Calculated properties

Pb2Rh2O7 [Fd-3m]; SCAN; energy of formation -1.1 eV per atom
AgCuP4 [No. 2]; r2SCAN; volume 17 Å³ per atom
In2ZnGeN4 [No. 82], carriers: holes; HSE06; hole mass in HSE06, in the lightest direction 0.94 mₑ; hole mass in HSE06, in the heaviest direction 0.94 mₑ; assured density-of-states mass of the holes in HSE06 1.77 mₑ; complexity factor of the holes in HSE06 2.6; assured complexity factor of the holes in HSE06 2.6; least vertical distance from the holes' band to the next, near its edge, in HSE06 0.01 eV
SrHfB2O6 [No. 148]; r2SCAN; electronic permittivity 3.13; lowest optical vibration at Γ 112 cm⁻¹; highest vibration at Γ, with the longitudinal shift 1405 cm⁻¹
AlScCO [No. 186]; TASK; calculated excess of the least direct gap over the band gap in TASK 1.27 eV
NaSbSe2(10-14) surface [No. 166]; r2SCAN; surface energy 0.2 J/m²
MgCuSn [F-43m]; r2SCAN; least plasma energy over polarisations 7.12 eV; ratio of the second-greatest to the greatest of the three principal plasma energies 1; share of sunlight that a flat surface absorbs 31 %; transmittance of daylight through a film 10 nm thick 70 %; plasmonic quality −ε1/ε2 at 633 nm 1.20; reflectance at 633 nm 53 %
ordered Mg0.5Cd0.5Cl2 [No. 10], metal: Al; HSE06+D3; reduction limit against Al 0.39 V; capacity for Al of the first step of reduction 192 mAh/g
Mn3Tb4GeO14 [No. 166], temperature: 300; Boltzmann equation in r2SCAN+rVV10 (remark: without scattering by spins); mean lattice thermal conductivity in r2SCAN with dispersion forces at 300 K 4.9 W/(m K)
Be2BaAs2 [No. 164]; DD-r2SCANH with spin-orbit coupling; calculated band gap 0.7 eV
Cs4KSiBiAs2 [No. 11]; r2SCAN; energy of formation -0.5 eV per atom
TlRbO2 [No. 122]; r2SCAN; calculated band gap 0.9 eV
YAg3OBr4 [P4/nmm]; Meep, on r2SCAN with the gap of HSE06; wire-grid extinction ratio at 193 nm 38.8 dB; wire-grid transmittance at 193 nm 29 %
BiSr2Br [No. 166]; r2SCAN+rVV10; shear modulus 15 GPa; Young's modulus 37 GPa
Mo8Cr3N12 [No. 162]; r2SCAN; energy of formation -0.5 eV per atom
fergusonite gadolinium orthoniobate; HSE06; calculated least direct gap 5.38 eV [experiment: optical gap 4.93 eV (from a fit that allows for excitons, at an unstated temperature, by diffuse reflectance, on a powder)]